Computed values

Ca<sub>2</sub>Na<sub>2</sub>SeTeF<sub>2</sub> [P4mm]
functional: DFT-PBEsol
elastic stiffness constant C<sub>33</sub>: 73.85 GPa
elastic stiffness constant C<sub>44</sub>: 16.48 GPa
VRH Poisson's ratio: 0.309
longitudinal sound velocity v<sub>l</sub> (polycrystalline): 4.338 km s⁻¹
transverse sound velocity v<sub>t</sub> of the polycrystalline aggregate: 2.282 km s⁻¹
Debye temperature from elastic wave velocities: 277.5 K

Zn<sub>2</sub>ScGa<sub>3</sub>O<sub>8</sub> [R-3m]
functional: SevenNet-0 (machine-learned potential)
remark: without LO-TO splitting
highest-frequency Γ mode without LO–TO splitting: 640 1/cm

GaAl4P2As3 [Imm2]
functional: PET-MAD-S 1.6 (machine-learned potential)
remark: without LO-TO splitting
highest-frequency Γ mode without LO–TO splitting: 452 1/cm

TiRh3 [Pm-3m], -3% uniaxial strain along [001]
functional: DFT-r2SCAN
lowest optical-branch frequency at the BZ center (negative for an imaginary mode): 163.0 1/cm

TaTi<sub>2</sub>Ru [P4/mmm]
functional: PET-OMat-S (machine-learned potential)
volume per atom: 16.1 Å³ per atom

V<sub>2</sub>Ru<sub>2</sub>PtAu<sub>3</sub> [Fmmm]
functional: SevenNet-l3i5 (machine-learned potential)
remark: doubtful: the cell and its end members may not have kept one structure
alloy formation enthalpy from the P4/mmm parent compounds VRuPt<sub>2</sub> and VRuAu<sub>2</sub>: 9.081 meV per atom

Hf<sub>2</sub>TiS<sub>3</sub>Se<sub>3</sub> [P3m1]
functional: optB88-vdW
remark: without LO-TO splitting
highest-frequency Γ mode without LO–TO splitting: 326 1/cm

TiP-type ZrAs [P63/mmc], at 2.5 GPa
functional: DFT-HSE06
calculated band gap: 0.00 eV
observed: ZrAs (P63/mmc) at ambient pressure: band gap 0 eV (metallic, no gap)

HfTaW [Imma]
functional: DFT-HSE06
calculated band gap: 0.00 eV

Y4Ru3Pd [P4/mmm]
functional: PET-OMat-S (machine-learned potential)
Hill-averaged shear modulus G<sub>H</sub>: 39.31 GPa
isotropic Young's modulus in the Voigt–Reuss–Hill (VRH) scheme: 104.8 GPa
elastic stiffness constant C<sub>11</sub>: 155.2 GPa
elastic stiffness constant C<sub>12</sub>: 87.90 GPa
elastic stiffness constant C<sub>13</sub>: 71.59 GPa
elastic stiffness constant C<sub>33</sub>: 169.4 GPa

Pt<sub>2</sub>PdAl [P4/mbm]
functional: SevenNet-0 (machine-learned potential)
remark: doubtful: it relaxed to a cell whose proportions differ from the given one's by over 8%
elastic stiffness constant C<sub>44</sub>: 60.08 GPa
VRH Poisson's ratio: 0.394
longitudinal sound velocity v<sub>l</sub> (polycrystalline): 4.093 km s⁻¹
transverse sound velocity v<sub>t</sub> of the polycrystalline aggregate: 1.714 km s⁻¹
Debye temperature from elastic wave velocities: 233.6 K

MgLa<sub>4</sub>Cu [P4/mmm]
functional: DFT-PBEsol
elastic stiffness constant C<sub>44</sub>: 23.86 GPa
intraband plasma frequency ω<sub>p</sub> (isotropic average): 4.010 eV
in-plane Drude plasma frequency: 4.254 eV
Drude plasma frequency for light polarized along c: 3.470 eV
directionally averaged resistivity–mean free path product: 12.65 10⁻¹⁶ Ω m²
ρλ perpendicular to the c-axis: 11.68 10⁻¹⁶ Ω m²

In<sub>2</sub>GaAsSb<sub>2</sub> [P3m1], +1.5% isotropic strain within the (0001) plane
functional: DFT-r2SCAN
strain energy: 4.538 meV per atom
average in-plane stress (tensile positive): 1.532 GPa

TiPtS<sub>3</sub>Se [P3m1], +1.6% isotropic strain within the (0001) plane
functional: rVV10
volume per atom: 20.7 Å³ per atom

BaMg2AgZn [I4mm]
functional: DFT-r2SCAN
a-axis lattice constant: 4.598 Å
c-axis lattice parameter: 12.44 Å
mass per unit volume: 4.535 g/cm3
⟨d<sub>NN</sub>⟩: 2.968 Å

Ru<sub>4</sub>SnN<sub>2</sub>O [P-6m2]
functional: DFT-r2SCAN
heat of formation: 0.27 eV per atom